Formula & Space group & System & Functional & Remark & Result & experiment \\
\hline
Ca₂Co₃Au & R3̄m, no. 166 & - & DFT (LDA) & - & lowest optical phonon frequency at Γ (imaginary shown as negative) 117.6 cm-1 & - \\
Mg₆SSe₂Te₃ & Pm, no. 6 & - & PET-OMAD-S (machine-learned potential) & - & lowest optical phonon frequency at Γ (imaginary shown as negative) 34.26 cm-1 & - \\
MgYRh₂Sn₂ & P3̄m1, no. 164 & - & r²SCAN+SOC & - & DOS within ~0.2 eV of EF 0.439 states/eV per atom & - \\
Sr₂PI & R3̄m, no. 166 & - & DFT (r2SCAN) & - & bulk modulus K 31 GPa & - \\
Cs2RhCl5 & P4/mmm & - & revTPSS & - & calculated E_gap 0.00 eV & - \\
K₂LiRhF₆ & Fm3̄m, no. 225 & - & hybrid DFT (HSE06) & - & heat of formation -2.61 eV/atom & - \\
SrPbZr₃O₈ & Cm, no. 8 & - & r²SCAN+rVV10 & - & cell volume per atom 15.4 Å3/atom & - \\
Cu₄O₃ & I4₁/amd, no. 141 & -0.75% uniaxial strain along [100] & DFT-PBEsol & doubtful & cell volume per atom 11.7 Å3/atom & unstrained Cu4O3 (I41/amd): volume = 12.09 Å³/atom (diffraction) \\